DFT results

GGA-PBEsol predicts that the (0001) surface of IrZn2Ge [P63/mmc] (12.3 Å film) has a surface energy of 1.24 J/m2.

GGA-PBEsol gives Pd incorporated on the Au sublattice (Pd_Au) in rhombohedral NiAu3As8 [R-3, No. 148] (16.7% Pd) a density of states within about 0.4 eV of the Fermi level of 0.399 states/eV per atom.

r2SCAN+SOC predicts that In incorporated on the Ge sublattice (In_Ge) in a sheet of SnGeTe3 (1 in 6) (remark: doubtful: the average over energy may be far from the value at the Fermi level itself, and can even change the other way) has a density of states within about 0.4 eV of the Fermi level of 0.379 states/eV per atom.

r²SCAN predicts that the (10-10) surface of hexagonal Sc6MoAs2 [P-62m, No. 189] (12.6 Å film) has a surface energy of 1.04 J/m2.

HSE predicts that a (100) surface slab of MgBiS2Br (about 13 Å thick (on the ordered crystal's own axes)) has a calculated smallest direct gap of 2.072 eV.

LDA predicts that the (010) surface of monoclinic CsRbO2Cl [Cm, No. 8] (7.3 Å film) (remark: doubtful: it includes the strain energy of another functional's geometry) has a surface energy of 0.23 J/m2.

HSE predicts that the (100) surface of tetragonal NiAl2 [I4/mmm, No. 139] (10.0 Å film) has a work function of 4.60 eV.

HISS gives the (100) surface of In3Al2P2As3 [Imm2] (8.2 Å film) a calculated smallest direct gap of 2.308 eV.

r²SCAN gives the (010) surface of Ce2Ru2Al [Cmce] (9.9 Å film) a work function of 2.40 eV.

WC gives Rh incorporated on the Ta sublattice (Rh_Ta) in double perovskite strontium aluminum tantalate (1 in 4) a net spin moment of the cell of 2 μB and a largest spin moment on one atom of 0.952 μB.

SCAN+rVV10 gives rhombohedral Ba6Ni5O15 [R32, No. 155] (remark: doubtful: it includes the strain energy of another functional's geometry) a formation energy of -2.17 eV/atom.

r2SCAN+SOC predicts that the (010) surface of Sc5SeS5 [P-1] (10.9 Å film) has a density of states within about 0.2 eV of the Fermi level of 0.379 states/eV per atom.

vdW-DF3-opt2 gives monoclinic CoNi3Ge4 [Pm, No. 6] a density of states within about 0.4 eV of the Fermi level of 0.367 states/eV per atom.

AM05 gives the (010) surface of orthorhombic SrPtZn [Pnma, No. 62] (4.4 Å film) a work function of 1.73 eV.

HSE gives the (010) surface of orthorhombic Ba2Cu3O5 [Immm, No. 71] (7.9 Å film) a density of states within about 0.2 eV of the Fermi level of 0.267 states/eV per atom.

LDA predicts that a neutral Sc self-interstitial (Sc_i) in tetragonal Sc5In2Al [I4/mmm, No. 139] (32-atom cell) has a density of states within about 0.4 eV of the Fermi level of 1.155 states/eV per atom.

DD-r2SCANH predicts that GaB4P4Sb [I-4] has a calculated widest gap near the Fermi level of 1.725 eV and a calculated gap between filled and empty levels of 1.725 eV.

GGA-PBEsol gives the (110) surface of TiTa2 [I4/mmm] (7.0 Å film) a surface energy of 2.34 J/m2.

LDA gives In incorporated on the Ga sublattice (In_Ga) (site 2 of 3) in orthorhombic Sr2AgGa4Ge3 [C222, No. 21] (1 in 12) a density of states within about 0.4 eV of the Fermi level of 0.321 states/eV per atom.

MACE-MPA-0 (machine-learned potential) gives a neutral vacancy on the Cu sublattice (V_Cu) in tetragonal TaPt9Cu2 [P4/mmm, No. 123] (24-atom cell, from the pure elements) a formation energy of 1.09 eV.

r2SCAN+rVV10 gives Ge incorporated on the O sublattice (Ge_O) (site 3 of 5) in monoclinic Y2Si2O7 (yttrium pyrosilicate) [P21/m, No. 11] (1 in 28) a calculated widest gap near the Fermi level of 1.534 eV and a calculated gap between filled and empty levels of 0.756 eV.

HSE predicts that Zr2Ta3Ge4 [P21/c] has a density of states within about 0.4 eV of the Fermi level of 0.293 states/eV per atom.

PET-MAD-S 1.6+D3(BJ) (machine-learned potential) predicts that GaSe [Cm] has a bulk modulus of 33 GPa. Measurements on GaSe (P-6m2) find a bulk modulus of 35.5 GPa (synchrotron X-ray diffraction in a diamond anvil cell).

LDA gives Sn incorporated on the Ga sublattice (Sn_Ga) in tetragonal ordered In0.25Ga0.5Al0.25Sb [P-42m, No. 111] (1 in 8) (remark: doubtful: it includes the strain energy of another functional's geometry) a substitution energy of 0.89 eV.

MVS gives B substituting for Si (site 1 of 2) in keatite (SiO2) [P43212] (1 in 12) a net spin moment of the cell of 1.006 μB and a largest spin moment on one atom of 0.360 μB.

optB88-vdW gives a neutral Zr self-interstitial (Zr_i) in orthorhombic Hf2ZrN [Pnna, No. 52] (32-atom cell, from the pure elements) (remark: doubtful: it includes the strain energy of another functional's geometry) a formation energy of 4.38 eV.

GGA-PBEsol predicts that tetragonal CrPd4 [I4/m, No. 87] (remark: not the ground state) has an elastic constant C13 of 162.3 GPa, an elastic constant C33 of 230.9 GPa, an elastic constant C44 of 88.75 GPa, a largest spin moment on one atom of 2.891 μB, a Poisson's ratio (Hill average) of 0.348 and a longitudinal speed of sound in a polycrystal of 4.936 km/s.

HSE gives orthorhombic BaScAgS2Se [Cmcm, No. 63] a lattice constant a of 4.040 Å, a lattice constant b of 13.87 Å, a lattice constant c of 10.27 Å, a density of 5.000 g/cm³, a mean distance to the nearest neighbour of 2.640 Å and a shortest distance between two atoms of 2.463 Å.

r²SCAN predicts that Sn incorporated on the Ga sublattice (Sn_Ga) in monoclinic La2Ni3Ga2 [P21/m, No. 11] (1 in 8) has a density of states within about 0.4 eV of the Fermi level of 0.650 states/eV per atom.

rigid-ion Morse (force field) gives the (100) surface of scandium aluminate perovskite [Pnma, No. 62] (10.4 Å film) a surface energy of 2.20 J/m2.

r²SCAN predicts that Zr incorporated on the Y sublattice (Zr_Y) (next to 1 Sc, 8 Y and 4 Zn) in tetragonal Y2ScZn [P4mm, No. 99] (1 in 16) has a lattice constant a of 3.452 Å, a lattice constant c of 8.604 Å, a mean distance from the doped site to its 13 nearest neighbours of 3.346 Å and a change in volume per atom of -1.351 %.

mTASK gives the (001) surface of cubic MgS2 [Pa-3, No. 205] (15.2 Å film) an electron affinity of 2.07 eV.